formula  space group  system  theory  result  expt.
BGaP2  #156  -  PBEsol  lattice constant a 3.488 Å; lattice constant c 5.911 Å  -
CN2Nb2V  #139  -  PBE  lattice constant a 3.066 Å; lattice constant c 13.35 Å  -
indium antimonide  #119  ε_biaxial = +1.5%, strain plane (001)  PBEsol  lattice constant a 4.662 Å  -
B20 AlPt  -  Al-site Sn, on 1 of 16 sublattice sites  PBE  lattice constant a 4.945 Å; mean distance from the doped site to its 7 nearest neighbours 2.728 Å; change in volume per atom 1.806 %  -
BaSrNiWO6  F-43m  Cs substituting for Ba, 1 in 4  PBEsol  lattice constant a 7.935 Å; mean distance from the doped site to its 12 nearest neighbours 2.874 Å; change in volume per atom 0.164 %  -
In2Ga3PAs4  R3m  -  r2SCAN  lattice constant a 4.103 Å; lattice constant c 50.37 Å; density 5.219 g/cm³; mean distance to the nearest neighbour 2.461 Å; shortest distance between two atoms 2.358 Å  -
HfMoSi2C4  P3m1  W substituting for Mo, 1 in 4  PBE  lattice constant a 3.236 Å; lattice constant c 11.02 Å; mean distance from the doped site to its 4 nearest neighbours 2.033 Å; change in volume per atom 0.067 %  -
copper iodide  #160  Cu-site Zn (site 4 of 4), 6.25% Zn-doped  PBEsol  lattice constant a 4.218 Å; lattice constant c 41.75 Å; mean distance from the doped site to its 4 nearest neighbours 2.797 Å; change in volume per atom 2.174 %  -
ZnSnO3  C2/m  -  PBE  lattice constant a 11.42 Å; lattice constant b 3.256 Å; lattice constant c 8.430 Å; β of the conventional cell 114.7 °  -
Si2TiW  #187  Si-site Ga, 5.56% Ga-doped  r2SCAN  lattice constant a 2.949 Å; lattice constant c 7.895 Å; mean distance from the doped site to its 12 nearest neighbours 2.786 Å; change in volume per atom 0.200 %  -
GaNaO6Si2  #15  Si-site Sb, 12.5% Sb-doped  PBE  lattice constant a 10.20 Å; lattice constant b 8.955 Å; lattice constant c 5.457 Å; mean distance from the doped site to its 4 nearest neighbours 2.024 Å; change in volume per atom 6.883 %  -
SnTe4W  #187  Sn-site Bi, on 1 of 4 sublattice sites  rev-vdW-DF2  lattice constant a 3.583 Å; lattice constant c 15.09 Å; mean distance from the doped site to its 6 nearest neighbours 3.167 Å; change in volume per atom 0.159 %  -
HfSnS4  P-3m1  -  PBE+D3(BJ)  lattice constant a 3.631 Å; lattice constant c 11.58 Å  -
baddeleyite-type NbNO  P21/c  P substituting for O, 25% P  PBEsol  lattice constant a 5.196 Å; lattice constant b 5.117 Å; lattice constant c 5.455 Å; mean distance from the doped site to its 3 nearest neighbours 2.268 Å; change in volume per atom 12.36 %  -
GeN6Si2Zn3  #157  Si-site Ga, on 1 of 6 sublattice sites  r2SCAN  lattice constant a 5.363 Å; lattice constant c 5.258 Å; mean distance from the doped site to its 4 nearest neighbours 1.977 Å; change in volume per atom 0.860 %  -
CaCuF4  I4/mcm  -  PBE  lattice constant a 5.496 Å; lattice constant c 10.45 Å  a = 5.377, c = 10.32 Å (diffraction)